Within SevenNet-0 (machine-learned potential), GePt₄Si₃ (space group P2₁/m, #11) is found to have a V/N of 15.8 Å³/atom.
Au₄In₃Sn (space group Pmm2, #25) ((010) in-plane biaxial strain of +1.5%) was studied in PET-OMat-S (machine-learned potential), where its ΔE vs. the undeformed cell equals 1.155 meV/atom and its average in-plane stress (tensile positive) equals 0.522 GPa.
HfSe₄Sn (space group P4/mmm, #123) (pressurized to 2 GPa) was studied in LDA, where its electronic DOS in a window of about ±0.2 eV centered on the Fermi energy equals 0.578 states/eV per atom.
Within WC, GeSi (space group P6₃/mmc, #194) (remark: doubtful: it includes the strain energy of another functional's geometry) is found to have a total-energy difference E − E_P-6m2 of 261.6 meV/atom.
Within PBE, ScBi2FeO6 (space group R3) (-0.5% biaxial strain in the (0001) plane) is found to have a unit-cell edge length a of 5.687 Å, a c of 14.45 Å, a density of 7.566 g/cm^3, an average nearest-neighbor distance of 2.070 Å, a minimum first-shell distance around Fe of 1.977 Å and a longest Fe–X distance (X = first-shell neighbor) of 2.192 Å.
alpha-gallium(III) phosphate (space group P3₁21, #152) ((0001) in-plane biaxial strain of +1.2%) was studied in HSE06@PBE, where its calculated band gap Eg equals 6.25 eV. Experimentally, unstrained GaPO4 (P3121) has a band gap of 7.1 eV.
wurtzite aluminium antimonide (space group P6₃mc, #186) (+2.4% (0001) biaxial strain, out-of-plane dimension fixed) was studied in PBE, where its ΔE vs. the undeformed cell equals 12.54 meV/atom and its average in-plane stress (tensile positive) equals 2.659 GPa.
Within PBEsol, wurtzite beryllium telluride is found to have a total (electronic + ionic) dielectric constant of 8.4.
Within revPBE, lanthanum scandium oxide (space group P3m1, #156) (pressurized to 8 GPa) is found to have an effective mass of electrons of 1.04 mₑ.
Au₅Li₃ (space group P3m1, #156) was studied in PET-OMat-S (machine-learned potential), where its V/N equals 17.1 Å³/atom.
Ge₃N₈Si₃ (space group C2, #5) (uniaxially strained by -1% along [100]) was studied in HSE06@PBE, where its calculated minimum direct band gap equals 4.374 eV.
Within HSE06, beta-zirconium chloronitride ((0001) in-plane biaxial strain of -3%) is found to have a calculated minimum direct band gap of 3.523 eV. Measurements on unstrained ZrNCl (R-3m) find a smallest direct gap of 3.4 eV (at an unstated temperature, by optical absorption).
Within r2SCAN+rVV10, Mo₃Te₈W (space group Pmm2, #25) (remark: doubtful: it includes the strain energy of another functional's geometry) is found to have a heat of formation of -0.24 eV/atom.
A 2D sheet of palladium ditelluride (biaxial strain ε∥ = +2%) was studied in GLLB-SC, where its effective mass of electrons equals 0.43 mₑ.
Within WC, cubic Laves phase Ir₂Sr (remark: doubtful: it includes the strain energy of another functional's geometry) is found to have a heat of formation of -0.22 eV/atom.
příbramite (CuSbSe2) (space group Pnma) (-3% biaxial strain in the (010) plane, other dimensions held) was studied in PBE, where its ΔE vs. the undeformed cell equals 14.06 meV/atom and its average in-plane stress (tensile positive) equals -3.273 GPa.